Simulation summary

Compound	Space group	System	observed	Theory	Remark	Result
Hf<sub>5</sub>Co	Cmmm	at the lattice parameters of Nb<sub>5</sub>Co	-	HSE12	-	density of states within about 0.2 eV of the Fermi energy 0.620 states/eV per atom
PbB2HfO6	R-3	-	-	MACE-MPA-0 (machine-learned potential)	-	ΔH<sub>f</sub> -2.73 eV per atom
silver niobium oxide	C2/m	-	AgNbO3 (perovskite): band gap 2.7 eV (approximate value)	DFT-r2SCAN	-	calculated band gap 2.05 eV
GeC2N2Se2	P-1	-	-	r2SCAN+rVV10	-	V/N 20.3 Å³ per atom
CrAg<sub>3</sub>	I4/mmm	-	-	mBEEF	-	density of states within about 0.2 eV of the Fermi energy 0.333 states/eV per atom; spin polarization ratio near the Fermi energy 7.36 %; maximum spin magnetic moment on a single atom 4.072 μ_B
Ga<sub>4</sub>C<sub>2</sub>SSe	I-4	-	-	MS2	-	V/N 16.8 Å³ per atom
RhAu<sub>3</sub>Cu<sub>4</sub>	I4/mmm	-	-	DFT-HSE06	-	lowest ω<sub>opt</sub>(Γ) (< 0 if imaginary) 78.16 cm^-1
C<sub>6</sub>H<sub>11</sub>NO<sub>2</sub>	P-1	-	a = 5.123, b = 6.374, c = 10.931 Å (293 K, X-ray diffraction, on the paper's own axes)	r2SCAN+D3(BJ)	-	a 5.040 Å; cell parameter along the b axis 6.319 Å; c lattice constant 10.82 Å; density ρ 1.421 g cm⁻³; mean nearest-neighbour distance 1.106 Å; minimum distance from O to its nearest neighbors 1.256 Å
IrSnTe4	C2	-	-	DFT-PBEsol	-	V/N 26.7 Å³ per atom
LuTaO4	I41/amd	-	-	N12	-	harmonic mean of the directional hole effective masses 2.129 mₑ; median energy of optical excitations 8.723 eV
PZO	R-3c	-	PbZrO3 (Pbam): volume 14.25 Å³/atom (300 K, diffraction)	SevenNet-0+D3(BJ) (machine-learned potential)	-	V/N 14.4 Å³ per atom
Co<sub>3</sub>Pt<sub>2</sub>Si<sub>5</sub>	C2/m	-	-	v2-sregTM	-	calculated band gap 0.00 eV
SmSF	P4/nmm	under 4 GPa pressure	SmSF (P4/nmm) at ambient pressure: volume 17.29 Å³/atom (diffraction)	DFT-r2SCAN	-	V/N 16.8 Å³ per atom
Hg2Mn2STe3	Pmmm	-	-	GAM	-	ΔH<sub>f</sub> 0.02 eV per atom
FeSnSi2	Cmcm	-	-	DFT-PBEsol	-	ΔH<sub>f</sub> -0.11 eV per atom
Ca<sub>2</sub>ZrTiO<sub>6</sub>	P4/mmm	-	-	DFT-r2SCAN	doubtful	effective mass of electrons 0.72 mₑ